With r²SCAN+rVV10, we obtain for Fe₂Co₄InAl in R3̄m (+1.2% biaxial strain in the (0001) plane) (remark: doubtful) a N(E) within ~0.2 eV of EF of 0.411 states/eV per atom and a degree of spin polarisation around EF of -15.39 %.

Calculations on In2Ga3P2As3 in Cm (+0.5% biaxial strain in the (010) plane) with MACE-MPA-0 (machine-learned potential) yield a strain-induced change in total energy of 0.482 meV/atom and a mean biaxial stress (tension positive) of 0.620 GPa.

Calculations on γ-CuBr in F-43m (+2% biaxial strain in the (111) plane) with HSEsol yield a calculated electronic band gap of 1.98 eV. In the lab, unstrained CuBr (γ, cubic, F-43m) shows a band gap of 3.08 eV (direct, at low temperature).

Calculations on ordered PbSe₀.₅Te₀.₅ in R3̄m with SevenNet-0 (machine-learned potential) yield an atomic volume of 32.8 Å³/atom.

With HSE06@PBE, we obtain for a sheet of BiSbSTe₂ a calculated lowest direct bandgap of 1.384 eV.

Calculations on HfZrSe3Te in P21/m with PBE+D3(BJ) yield a unit-cell parameter a of 9.030 Å, a b lattice parameter of 3.754 Å, a c of 9.036 Å, a volumetric mass density of 6.885 g/cc, a mean nearest-neighbour distance of 2.697 Å and an interaxial angle β in the conventional cell of 92.63 degrees.

With MACE-MPA-0 (machine-learned potential), we obtain for ordered Sc₀.₅Ga₀.₅N in P3m1 (on the lattice of InGaN2) a stiffness matrix element C44 of 32.45 GPa, a Poisson's ratio from the Hill-averaged bulk and shear moduli of 0.280, a vL (polycrystal) of 5.864 km/s, a transverse elastic wave velocity in the polycrystal of 3.241 km/s and a θD^el of 447.9 K.

With PBE+D3(BJ), we obtain for ZnSnO₂ in I4mm (remark: doubtful) an average high-frequency dielectric constant of 5.280 and a n∞ (orientational average) of 2.298.

Calculations on SbNbCl8 in C2/m with LDA yield a calculated electronic band gap of 0.00 eV.

Calculations on Na₂LaBiSb in P4/nmm with PBEsol yield a formation energy per atom of -0.43 eV per atom.

Calculations on Sc₂RuFeO₆ in R3 with PET-OMat-S (machine-learned potential) yield a stiffness matrix element C44 of 57.10 GPa, a Poisson's ratio from the Hill-averaged bulk and shear moduli of 0.354, a vL (polycrystal) of 7.033 km/s, a transverse elastic wave velocity in the polycrystal of 3.345 km/s and a θD^el of 499.0 K.

With r²SCAN, we obtain for BaSrTi2O6 in P4mm (-0.8% biaxial strain in the (001) plane) a strain-induced change in total energy of 1.634 meV/atom and a mean biaxial stress (tension positive) of -2.635 GPa.

Calculations on KScTi₂O₆ in Amm2 with r²SCAN (remark: doubtful: it includes the strain energy of another functional's geometry) yield a formation energy per atom of -3.18 eV per atom.

Calculations on Ti4NbC2N3 in R3m with TPSS (remark: doubtful: it includes the strain energy of another functional's geometry) yield a formation energy per atom of -1.40 eV per atom.

Calculations on ScCuS₂ in P3m1 with GW (G0W0@PBEsol) yield a calculated lowest direct bandgap of 2.528 eV. In the lab, it shows a smallest direct gap of 2.3 eV (optical absorption).

Calculations on TiSn2S4Se2 in P-3m1 with PBE+D3(BJ) (remark: doubtful: the gap is so narrow that the bands may be inverted) yield an electron effective mass of 0.88 m_0.

Calculations on Bi₂RuCoO₆ in C2/m (at 3 GPa) with HSE06 yield a calculated electronic band gap of 0.00 eV.

Calculations on Fe3Co2Mn in Cmmm with PBE yield a N(E) within ~0.2 eV of EF of 0.755 states/eV per atom, a degree of spin polarisation around EF of 26.49 % and a largest atomic spin magnetic moment of 2.659 Bohr magnetons.

With rigid-ion Morse (force field), we obtain for scandium oxide in R3̄c (at 6 GPa) an atomic volume of 11.4 Å³/atom. In the lab, Sc2O3 (Ia-3) at ambient pressure shows a volume of 11.80 Å³/atom (diffraction).

Calculations on Sn2Si3Ge5 in C2 with PBEsol (remark: without LO-TO splitting) yield a highest phonon wavenumber at q = 0 (without LO–TO splitting) of 389 cm^-1.

With PBEsol, we obtain for Cd₃Y₂In₃ in P6̄m2 an atomic volume of 25.7 Å³/atom.

Calculations on K₂BaSnO₄ in C2/m (+3.6% biaxial strain in the (100) plane, other dimensions held) with HSE06@PBE yield a calculated lowest direct bandgap of 3.132 eV.

With HSE06, we obtain for ordered Ga₀.₅In₀.₅N in C2/m (on the lattice of ScInN2) a calculated electronic band gap of 1.07 eV. In the lab, Ga0.5In0.5N (alloy, wurtzite, P63mc) shows a band gap of 1.75 eV (film, 295 K, optical absorption).

With PBEsol, we obtain for ordered Sn₀.₅Si₀.₅O₂ in Cmmm (+3% biaxial strain in the (001) plane) a lowest Γ-point phonon frequency excluding acoustic modes (imaginary reported as negative) of 151.5 cm^-1, an average high-frequency dielectric constant of 4.226 and a n∞ (orientational average) of 2.056.

Calculations on β-tantalum in P4₂/mnm (-1% biaxial strain in the (001) plane) with EAM (force field) yield a strain-induced change in total energy of 3.856 meV/atom and a mean biaxial stress (tension positive) of -3.436 GPa.

With PBE, we obtain for ordered K₀.₅Na₀.₅Cl in P3̄m1 (+0.75% biaxial strain in the (0001) plane) an atomic volume of 27.8 Å³/atom.

Calculations on NaAu₃S₂ in C2/m with PBE yield an atomic volume of 24.9 Å³/atom.

With r²SCAN, we obtain for a sheet of tungsten dioxide an ionisation energy of 6.62 eV.

With r²SCAN, we obtain for EuCd₂PSb in P3m1 (remark: doubtful) a N(E) within ~0.2 eV of EF of 0.144 states/eV per atom and a degree of spin polarisation around EF of 78.38 %.

With PBE, we obtain for HfNbZrTiO8 in I-4 a unit-cell parameter a of 5.039 Å, a c of 10.51 Å, a volumetric mass density of 6.701 g/cc, a mean nearest-neighbour distance of 1.956 Å, a shortest O nearest-neighbour distance of 1.911 Å and a largest O–ligand distance in the first coordination shell of 2.288 Å.

With MEAM (force field), we obtain for Mn₂FeNi₉ in Cmmm a lowest Γ-point phonon frequency excluding acoustic modes (imaginary reported as negative) of 110.1 cm^-1.

With PBEsol, we obtain for MoAg in R3̄m (on the lattice of MoCu) a compression modulus of 382 GPa.